Crystal	Symmetry	System	Theory	Work function φ [eV]	experimental value
AuSbTe (100)	#12	-	r2SCAN+rVV10	4.33	-
Lu2In (10-10)	#194	-	DFT-r2SCAN	3.61	-
2H-tantalum disulphide (0001)	#194	-	r2SCAN+D4	5.96	TaS2 (P63/mmc): work function 5.6 eV
Nb2CuSi2 (211)	#127	-	DFT-r2SCAN	4.49	-
Ta2V3Os (11-20)	#194	-	DFT-r2SCAN	4.01	-
orthorhombic iridium monosilicide (010)	-	-	r2SCAN+rVV10	4.99	IrSi (Pnma): work function 5.08 eV (photoemission in UHV)
hexagonal C40 titanium disilicide (11-21)	-	-	DFT-PBEsol	4.17	TiSi2 (Fddd): work function 3.95 eV
KSrBi2	C2/m	(100) surface	DFT-r2SCAN	2.23	-
NiV9O15 (021)	#2	-	r2SCAN+rVV10	3.92	-
Ir2NbAl (103)	#123	-	DFT-r2SCAN	4.73	-
Al5Ge	Cmmm	(131) surface	DFT-PBEsol	4.18	-
LaPtSi2	Cmcm	(100) surface	DFT-r2SCAN	3.87	-
La5Sb4Br (105)	#71	-	r2SCAN+rVV10	3.18	-
Sc5Pb3	P63/mcm	(11-22) surface	r2SCAN+rVV10	3.82	-
La4Mg (105)	#139	-	r2SCAN+rVV10	3.32	-
TaFeAs (111)	#62	-	DFT-r2SCAN	4.31	-